First-principles data

Task: estimate the r²SCAN result for CuZnSTe (11-20) in R3m (t_film = 3.8 Å).
Answer: surface energy γ 0.4 J/m²

Q: What does PET-OMat-S (machine-learned potential) give for YSc3In2N6 in C2/m?
A: The E_form is -1.1 eV atom⁻¹.

Task: estimate the PBE0@PBE result for a neutral vacant O site (site 4 of 4) in ordered Mg0.875Zn0.125O in C2/m (32-atom supercell).
Answer: calculated largest gap near EF 4.232 eV and calculated energy gap between occupied and unoccupied states 4.232 eV

Q: What does GLLB-SC give for BiSbSe2Te in R3m?
A: The calculated minimum vertical band gap is 0.842 eV.
In experiments on BiSbSe2Te (alloy, R-3m), the band gap is 0.26 eV (5 K, onset of infrared transmittance).

Task: estimate the r²SCAN result for ordered Mg0.8Zn0.2O in Immm (remark: doubtful).
Answer: reciprocal of the direction-averaged inverse hole effective mass 2.097 m_0

Task: estimate the PBEsol result for CsRb3IrCuC4 in P3m1.
Answer: electron effective mass 0.37 m_0

Q: What does SevenNet-0+D3(BJ) (machine-learned potential) give for a sheet of Al2PCl in Pmn21 (2 layers)?
A: The cleavage energy Ecl is 0.1 J/m².

Task: estimate the LAK result for Nb2MoN3 in P-6m2 (remark: doubtful).
Answer: density of states N(E) averaged over approximately EF ± 0.4 eV 0.302 states/eV per atom

Q: What does PBE give for the (001) surface of FeGa3 in P42/mnm (16.5 Å film) (remark: doubtful)?
A: The surface energy γ is 1.7 J/m².

Task: estimate the r2SCAN+rVV10 result for titanium monosilicide (0 1 0) in Cmmm (t_film = 6.2 Å).
Answer: work function 3.6 eV

Q: What does HSE06 give for P substituting for O (next to 1 Ga and 3 In) in GaZnInO4 in R3m (1 in 16)?
A: The calculated largest gap near EF is 0.756 eV, the calculated energy gap between occupied and unoccupied states is 0.000 eV, the total magnetization of the cell is 1 μB and the highest spin moment of any atom is 0.298 μB.
In experiments on undoped GaZnInO4 (R-3m), the band gap is 3.5 eV (single crystal).

Q: What does HSE06 give for wurtzite aluminum phosphide (10-10) in P63mc (t_film = 6.7 Å)?
A: The calculated minimum vertical band gap is 2.963 eV.
In the lab, bulk AlP (F-43m) shows a smallest direct gap of 3.6 eV (298 K).

Task: estimate the rev-vdW-DF2 result for Cr substituting for Mo in NbMoSe4 in P-6m2 (1 in 4) (remark: doubtful).
Answer: density of states N(E) averaged over approximately EF ± 0.4 eV 0.415 states/eV per atom

Task: estimate the PBE result for the (001) surface of FeSb2 in Pnnm (6.2 Å film) (remark: doubtful: it includes the strain energy of another functional's geometry).
Answer: surface energy γ 1.3 J/m²

Task: estimate the LDA result for a neutral vacant S site (site 5 of 7) in ordered Ta0.75Nb0.25S1.75Se0.25 in P3m1 (36-atom supercell).
Answer: density of states N(E) averaged over approximately EF ± 0.4 eV 0.602 states/eV per atom

Task: estimate the PBEsol result for MoPb2 (0001) in P6222 (t_film = 15.1 Å).
Answer: calculated bandgap energy 0.0 eV

Q: What does PBEsol give for a (10-10) film of InN (about 12 Å thick, with Al for the outermost In)?
A: The calculated bandgap energy is 0.5 eV.

Task: estimate the r²SCAN result for Cu incorporated on the Cd sublattice in orthorhombic cadmium stannate (1/8 substitution).
Answer: length of lattice vector a 5.595 angstrom, length of lattice vector b 9.957 angstrom, lattice parameter c 3.177 angstrom, mean dopant-site bond length (CN = 6) 2.241 angstrom and relative change in volume per atom -1.289 %

Q: What does PBEsol give for the (001) surface of TiTa2Si6 in C222 (6.6 Å film)?
A: The work function is 4.2 eV.

Task: estimate the PBEsol result for zinc-blende CuCl in F-43m.
Answer: atomic volume 19 Å^3/atom
In experiments on it, the volume is 19.90 Å³/atom (diffraction).

Q: What does r²SCAN give for a neutral lattice vacancy in hcp aluminum in P63/mmc (48-atom cell, chemical potentials of the pure elements) (remark: doubtful: it includes the strain energy of another functional's geometry)?
A: The E_form is 0.6 eV.
When Al (Fm-3m) is measured, the vacancy formation energy is 0.7 eV (approximate value).

Task: estimate the PBE result for Al substituting for Ge in GeSiO4 in Cmmm (1 in 4).
Answer: length of lattice vector a 6.097 angstrom, length of lattice vector b 6.215 angstrom, lattice parameter c 2.793 angstrom, mean dopant-site bond length (CN = 6) 1.896 angstrom and relative change in volume per atom -0.535 %

Task: estimate the PBE result for distrontium cuprate in Immm.
Answer: length of lattice vector a 3.546 angstrom, length of lattice vector b 3.974 angstrom and lattice parameter c 12.66 angstrom
Experiment gives Sr2CuO3 (Immm) a = 12.709, b = 3.914, c = 3.499 Å (orthorhombic, linear Cu-O chains, powder X-ray diffraction, on the paper's own axes).

Q: What does r²SCAN give for Nb incorporated on the Hf sublattice in cubic Laves phase HfZn2 (1/8 substitution)?
A: The density of states N(E) averaged over approximately EF ± 0.4 eV is 0.872 states/eV per atom.